crystal	symmetry	case	observed	method	average volume per atom [A^3/atom]
IrLiSi2O6	R3	-	-	DFT-PBEsol	8.6
Hg2KF5	Immm	-	-	MS-PBEl	16.5
Ni7SnAl4	P-3m1	-	-	DFT-r2SCAN	12.2
C16H11BrO	P21/c	at 1 GPa	C16H11BrO (P21/c) at ambient pressure: volume = 10.64 Å³/atom (153 K, diffraction)	rVV10	9.6
RbCs3OI2	Immm	-	-	DFT-HSE06	46.4
BiCd2AcO6	R3	-1.2% biaxial strain in the (0001) plane	-	DFT-HSE06	15.1
In6Rh4Sc3Hf3	Amm2	-	-	GAM	20.3
WNb2Se6	C2/m	-	-	rVV10	22.6